First-principles data

| compound | space group | system | functional | result | expt. |
|---|---|---|---|---|---|
| BaMn2F6 | P-31m | (11-22) surface | r2SCAN+U | surface formation energy 0.48 J/m^2 | - |
| quadruple perovskite NdCu₃Fe₄O₁₂ | - | transition: Néel | HSE06 fit to orders, Monte Carlo | T_N from exchange constants fitted to HSE06 energies of spin configurations 459 K | - |
| NiAs-type BaO | P63/mmc | - | r2SCAN+rVV10 | shear modulus 31 GPa; tensile modulus 82 GPa | BaO (Fm-3m): shear modulus 35.4 GPa |
| Eu₃Pd₃ZnAs₄ (europium palladium zinc arsenide) | Pmmm, #47 | - | r2SCAN | ΔE_f -0.97 eV/atom | - |
| ordered Ga₀.₅Al₀.₅PO₄ | P3₁21, #152 | - | r2SCAN | bulk modulus K 38 GPa | Ga0.5Al0.5PO4 (alloy, C2221): bulk modulus 19 GPa (synchrotron X-ray diffraction in a diamond anvil cell) |
| AgBiTe₂ (silver bismuth telluride) | R-3m, #166 | - | r2SCAN+rVV10 | shear modulus 21 GPa; tensile modulus 57 GPa | - |
| (10-3)-oriented C₁₄S₄F₈ surface | P2₁/c, #14 | - | r2SCAN+D4 | surface formation energy 0.08 J/m^2 | - |
| BiIrO₄ (bismuth iridium oxide) | P2₁/c, #14 | - | r2SCAN | ρ 10.20 g cm⁻³; energy relative to competing phases 28 meV/atom; E_coh 4.48 eV/atom; Fermi-level density of states 0.44 per eV per atom | - |
| MnC6O2N6H8 | C2/m | - | r2SCAN+rVV10 | largest site-resolved magnetic moment 4.20 μB; net magnetization 0.00 T; E(lowest non-FM order) − E(FM) -1 meV per magnetic atom | - |
| Y3Ni2Si2 | Pbcm | (210) surface | r2SCAN | surface formation energy 1.33 J/m^2 | - |
| (10-1)-oriented PON₉ surface | P2₁/c, #14 | - | r2SCAN+rVV10 | surface formation energy 0.13 J/m^2 | - |
| In2SnTe | I-42d | (102) surface | r2SCAN | surface formation energy 0.42 J/m^2 | - |
| gypsum (CaSO₄·2H₂O) | - | (021) facet | r2SCAN+rVV10 | surface formation energy 0.40 J/m^2 | CaSO4(H2O)2 (selenite, C2/c): surface energy 0.358 J/m² (in air, lamellar cleavage plane) |
| Sc₃AlC₂ (scandium aluminum carbide) | P6₃/mmc, #194 | - | r2SCAN | bulk modulus K 85 GPa | - |
| (111)-oriented monoclinic Mg₂NiH₄ surface | - | no spin | r2SCAN | valence band maximum below the vacuum level 3.86 eV | - |
| CuVP₂S₆ | P1, #1 | - | DFT (HSE06) | energy gap E_g of the HSE06 starting point for one-shot GW 1.99 eV | - |